{"compound": "In4Si", "space_group": "P-43m", "method": "r2SCAN meta-GGA", "volume [Å³ per atom]": 27.3}
{"compound": "AgCoAs", "space_group": "I4/mmm", "method": "r2SCAN+rVV10", "volume [Å³ per atom]": 16.3}
{"compound": "InPd6Ni", "space_group": "Fm-3m", "method": "r2SCAN meta-GGA", "volume [Å³ per atom]": 15.1}
{"compound": "MnCa2SrAsF5", "space_group": "P63mc", "method": "r2SCAN+U", "volume [Å³ per atom]": 16.9}
{"compound": "CaSO4", "space_group": "P-6", "method": "r2SCAN meta-GGA", "volume [Å³ per atom]": 12.2, "experimental value": "CaSO4 (Cmcm): volume = 12.72 Å³/atom (diffraction)"}
{"compound": "VMnO4", "space_group": "Cm", "method": "r2SCAN+U", "volume [Å³ per atom]": 10.6}
{"compound": "Zn2VHf", "space_group": "Fm-3m", "method": "r2SCAN meta-GGA", "volume [Å³ per atom]": 16.1}
{"compound": "WCo3N5", "space_group": "I4/mmm", "method": "r2SCAN meta-GGA", "volume [Å³ per atom]": 10.9}
{"compound": "WTa2O5I6", "space_group": "C2", "system": "no spin", "method": "r2SCAN+D4", "volume [Å³ per atom]": 26.9}
{"compound": "FeNi2Au", "space_group": "I4/mmm", "method": "r2SCAN meta-GGA", "volume [Å³ per atom]": 12.7}
{"compound": "MoTa2C2", "space_group": "P4/nmm", "method": "r2SCAN meta-GGA", "volume [Å³ per atom]": 12.0}
{"compound": "Mn2VTi3C", "space_group": "Fd-3m", "method": "r2SCAN meta-GGA", "volume [Å³ per atom]": 13.6}
{"compound": "VCu2O3", "space_group": "C2/m", "method": "r2SCAN+U", "volume [Å³ per atom]": 11.2}
{"compound": "Nb4Tc2O15", "space_group": "P-1", "method": "r2SCAN meta-GGA", "volume [Å³ per atom]": 11.8}
{"compound": "RhBF6", "space_group": "P-1", "method": "r2SCAN meta-GGA", "volume [Å³ per atom]": 13.0}
{"compound": "TiV2S7", "space_group": "P-1", "method": "HSE06+D3", "volume [Å³ per atom]": 17.3}
{"compound": "orthorhombic GeS", "method": "r2SCAN+rVV10", "volume [Å³ per atom]": 21.1, "experimental value": "volume = 20.48 Å³/atom (diffraction)"}
{"compound": "MoAl2Te4", "space_group": "P21/m", "method": "r2SCAN+rVV10", "volume [Å³ per atom]": 32.9}
{"compound": "Mn4Zn5Ga", "space_group": "P4/m", "method": "r2SCAN meta-GGA", "volume [Å³ per atom]": 14.2}
{"compound": "MoSi2O7", "space_group": "Pnc2", "method": "r2SCAN+rVV10", "volume [Å³ per atom]": 14.5}
{"compound": "Cr6Ni6BaGeO18", "space_group": "R-3", "method": "HSE06 hybrid DFT", "volume [Å³ per atom]": 10.2}
{"compound": "Ba2GaSe3", "space_group": "Cmce", "method": "r2SCAN meta-GGA", "volume [Å³ per atom]": 33.6}
{"compound": "RuBa2O6", "space_group": "P-3m1", "method": "r2SCAN meta-GGA", "volume [Å³ per atom]": 14.1}
{"compound": "RuZrF8", "space_group": "P-1", "method": "r2SCAN+rVV10", "volume [Å³ per atom]": 12.9}